## GaTlSeTe [P4/mbm, #127]
PBE results
volume: 30.1 Å³/atom

## AlB3N4 [Imm2, #44], under 1.5 GPa
PBE+D3(BJ) results
lattice constant a: 2.633 Å
lattice constant b: 12.71 Å
lattice constant c: 4.699 Å
density: 2.437 g/cm³
mean distance to the nearest neighbour: 1.497 Å
shortest distance from Al to its first shell of neighbours: 1.659 Å

## Sr2TiPbO6 [P4/mmm]
MS2 results
electron effective mass: 0.31 m_e

## η-Sn4Au [Ccce, #68]
PBEsol results
volume: 24.9 Å³/atom
experiment: Sn4Au (Aea2): volume 24.84 Å³/atom (diffraction)